Calculated properties

r2SCAN+rVV10 gives RbInBr2 [I41/amd] a cell volume per atom of 37.5 Å3/atom.
r2SCAN+rVV10 gives Sn2SiO4 [C2/c] a cell volume per atom of 18.4 Å3/atom.
r2SCAN+rVV10 gives KAg3Br4 [Pm-3m] a cell volume per atom of 25.8 Å3/atom.
DFT (PBE) gives Ir2Be [I4/mmm] a cell volume per atom of 12.2 Å3/atom.
As measured, CdSe (P63mc) has a volume of 28.05 Å³/atom (diffraction). DFT (PBE) gives cadmium selenide (CdSe) [Fm-3m] a cell volume per atom of 23.6 Å3/atom.
DFT (r2SCAN) gives NiGeSb [R-3m] a cell volume per atom of 19.8 Å3/atom.
When Pr2O3 (P321) is measured, the volume is 15.40 Å³/atom (diffraction). DFT (r2SCAN) gives A-type praseodymium(III) oxide [P-3m1] a cell volume per atom of 15.9 Å3/atom.
DFT (PBE) predicts that K2Zr3Se6 [C2/m] has a cell volume per atom of 27.8 Å3/atom.
DFT (r2SCAN) gives Zr4N5 [C2/m] a cell volume per atom of 13.2 Å3/atom.
DFT (r2SCAN) gives GaRhCl6 [P4332] a cell volume per atom of 30.1 Å3/atom.
DFT (r2SCAN) gives TiV2B6 [P6/mmm] a cell volume per atom of 8.0 Å3/atom.
Experiment gives YRh (Pm-3m) a volume of 19.77 Å³/atom (diffraction). DFT (PBE) gives CsCl-type YRh a cell volume per atom of 20.2 Å3/atom.
DFT (r2SCAN) predicts that Nb4Ni3Si4 [Pm] has a cell volume per atom of 14.3 Å3/atom.
DFT (r2SCAN) gives LaCoNi2 [R-3m] a cell volume per atom of 15.3 Å3/atom.
Measurements on Eu2PBr (R-3m) find a volume of 30.39 Å³/atom (diffraction). r2SCAN+rVV10 gives Eu2PBr [R-3m] a cell volume per atom of 28.3 Å3/atom.
r2SCAN+rVV10 predicts that Cs3ScICl5 [C2/c] has a cell volume per atom of 35.0 Å3/atom.
In experiments on BaCu2S2 (Pnma), the volume is 19.67 Å³/atom (diffraction). DFT (r2SCAN) gives BaCu2S2 [C2/m] a cell volume per atom of 21.2 Å3/atom.
DFT (r2SCAN) predicts that CeFeGe3 [I4mm] has a cell volume per atom of 18.6 Å3/atom.
DFT (PBEsol) gives CaCo3Ru3P4 [P-6m2] a cell volume per atom of 12.6 Å3/atom.
When CsCu2I3 (Cmcm) is measured, the volume is 34.94 Å³/atom (diffraction). r2SCAN+rVV10 gives CsCu2I3 [Cmcm] a cell volume per atom of 33.9 Å3/atom.
DFT (r2SCAN) gives WMoZn2C [P3m1] a cell volume per atom of 13.3 Å3/atom.
DFT (r2SCAN) predicts that Ba2NdCu3O6 [P4/mmm] has a cell volume per atom of 15.0 Å3/atom.
r2SCAN+rVV10 predicts that RbPbBr3 [Cmcm] has a cell volume per atom of 35.4 Å3/atom.
DFT (r2SCAN) predicts that Mo3Ge4Si2 [I4/mmm] has a cell volume per atom of 15.0 Å3/atom.
HSE06+D3 predicts that stannite Cu2CdSnTe4 has a cell volume per atom of 28.9 Å3/atom.
Measurements on Ca3Al2Si3O12 (Ia-3d) find a volume of 10.39 Å³/atom (298 K, diffraction). r2SCAN+rVV10 gives grossular (Ca3Al2Si3O12) a cell volume per atom of 10.3 Å3/atom.
DFT (r2SCAN) gives PrNiH2 [Cmcm] a cell volume per atom of 12.9 Å3/atom.
DFT (r2SCAN) predicts that La3Cu4Pb4 [Immm] has a cell volume per atom of 24.0 Å3/atom.
DFT (r2SCAN) predicts that Li2Hf(CN2)3 [R-3c] has a cell volume per atom of 11.5 Å3/atom.
DFT (r2SCAN) predicts that double perovskite Ca2GdTaO6 has a cell volume per atom of 13.3 Å3/atom.
When Co2MnSi (Fm-3m) is measured, the volume is 11.09 Å³/atom (diffraction). DFT (r2SCAN) gives Heusler Co2MnSi [Fm-3m] a cell volume per atom of 10.9 Å3/atom.
r2SCAN+U predicts that NiScF7 [P21] has a cell volume per atom of 11.5 Å3/atom.